Calculated properties

GaAlNP in R3m, at 10 GPa; GGA-PBE; lowest zone-centre optic mode frequency (negative when imaginary) 111.6 1/cm
Ge3SiO8 in C2/m; GGA-PBE; ΔE relative to the P2/m configuration -2.859 meV atom⁻¹
scandium indium oxide (ScInO3) in R3c, rhombohedral, at a pressure of 6 GPa; GGA-PBEsol; calculated direct gap Eg,dir 2.998 eV
PdNiSi4 in R-3m; GGA-PBE; average volume per atom 14.9 Å3/atom
wurtzite InAs in P63mc; GGA-PBEsol (remark: doubtful); modulus of rigidity (Hill average) 24.09 GPa; E_VRH 63.13 GPa; elastic constant C11 89.28 GPa; elastic constant C12 44.94 GPa; elastic constant C13 30.45 GPa; elastic constant C33 108.3 GPa; vs measured: InAs (F-43m): shear modulus 28 GPa, Young's modulus 74 GPa
GaVC2 in R3m, on the lattice of AlVC2; GGA-PBEsol; hole effective mass mh* harmonically averaged over directions 0.852 m_e
Ba2LaPO6 in Fm-3m, cubic; WC; calculated direct gap Eg,dir 4.284 eV
CsCl-type ruthenium monosilicide in Pm-3m, cubic; LDA (VWN) (remark: doubtful); electronic DOS in a window of about ±0.2 eV centered on the Fermi energy 0.139 states/eV per atom
CuAu-ordered InGaSb2 in P-4m2; HSE; calculated energy band gap 0.25 eV; vs measured: Ga0.5In0.5Sb (alloy, F-43m): band gap 0.43 eV
B1 yttrium mononitride; LAK; calculated direct gap Eg,dir 1.238 eV; vs measured: smallest direct gap 1.45 eV (powder, optical absorption edge)
HgZnSTe in R3m, rhombohedral, at a pressure of 4 GPa; LDA; lowest zone-centre optic mode frequency (negative when imaginary) 29.45 1/cm
InB5N3Sb3 in C2; HSE06@PBE; calculated energy band gap 0.84 eV
NbAl5 in P6322, -0.8% uniaxial strain along [0001]; PET-MAD-S 1.6 (machine-learned potential); lowest zone-centre optic mode frequency (negative when imaginary) 125.2 1/cm
potassium bismuth niobium oxide (K2BiNbO6) in Fm-3m, cubic; GGA-PBE (remark: without LO-TO splitting); top zone-centre optical mode 762 1/cm
SnS2 (tin(IV) sulfide), atomically thin sheet; rev-vdW-DF2; hole effective mass mh* harmonically averaged over directions 0.462 m_e
potassium lanthanum titanium oxide (KLaTi2O6) in P4/mmm, tetragonal, under biaxial strain of +3% in the (100) plane; LDA (remark: doubtful); me* 0.59 m_e
Ga4Se3S in R3m, rhombohedral; GW (G0W0 from PBE); calculated energy band gap 1.80 eV
molybdenum chromium selenide (MoCrSe6) in Pm, monoclinic; r2SCAN+rVV10; calculated energy band gap 0.00 eV
Ge2Sb2S5 in Cm; PET-MAD-S 1.6 (machine-learned potential); ΔHf -0.22 eV atom⁻¹
Ag3Cl2Br in I4/mmm, tetragonal; GGA-PBE; ΔHf -0.42 eV atom⁻¹
barium strontium hafnium oxide (BaSr2Hf3O9) in P-3m1, trigonal; GGA-PBE; calculated direct gap Eg,dir 3.910 eV
BeSiP2 in P-6m2, hexagonal; rev-vdW-DF2; calculated density 2.495 g cm⁻³; mean distance to the closest neighbouring atom 2.182 Å; unit-cell parameter a 3.780 Å; unit-cell parameter c 5.329 Å; average P-site bond length (3 nearest neighbors) 2.182 Å
HgTiCO in P3m1; MACE-MPA-0 (machine-learned potential); ΔHf -0.51 eV atom⁻¹
defect chalcopyrite CdAl2S4 in I-4, at 4 GPa; GGA-PBEsol; hole effective mass mh* harmonically averaged over directions 0.523 m_e
cobalt platinum nickel silicide (Co2PtNiSi4) in Pm, monoclinic; SevenNet-0 (machine-learned potential) (remark: without LO-TO splitting); top zone-centre optical mode 377 1/cm
PbTaCSn in R3m, rhombohedral; vdW-DF-C09; electronic DOS in a window of about ±0.2 eV centered on the Fermi energy 0.491 states/eV per atom; mean carrier speed at the Fermi energy 6.433 10⁵ m/s
ferroelectric LiNbO3 in R3c, -1% biaxial strain in the (10-10) plane; GGA-PBEsol; calculated energy band gap 3.45 eV; vs measured: unstrained LiNbO3 (R3c): optical gap 3.81 eV (powder, direct allowed Tauc fit, UV-Visible Tauc plot)
elpasolite Cs2LiYCl6 in Fm-3m, at 3 GPa; HSE06+D3(BJ); calculated energy band gap 6.29 eV; vs measured: Cs2LiYCl6 (Fm-3m) at ambient pressure: band gap 7.5 eV (estimate from optical spectroscopy)
lead hafnium niobium oxide (Pb2HfNbO6) in P4mm, tetragonal; GGA-PBE; density of states at the Fermi energy 0.540 states/eV per atom
B2 PdAl, under biaxial strain of -0.5% in the (110) plane; GGA-PBEsol; lowest zone-centre optic mode frequency (negative when imaginary) 236.8 1/cm
Ta3Nb3Pb2 intermetallic in Pmm2, orthorhombic; GGA-PBEsol; electronic DOS in a window of about ±0.2 eV centered on the Fermi energy 1.195 states/eV per atom
K2CuAsCl6 in Fm-3m, cubic; rSCAN; me* 0.35 m_e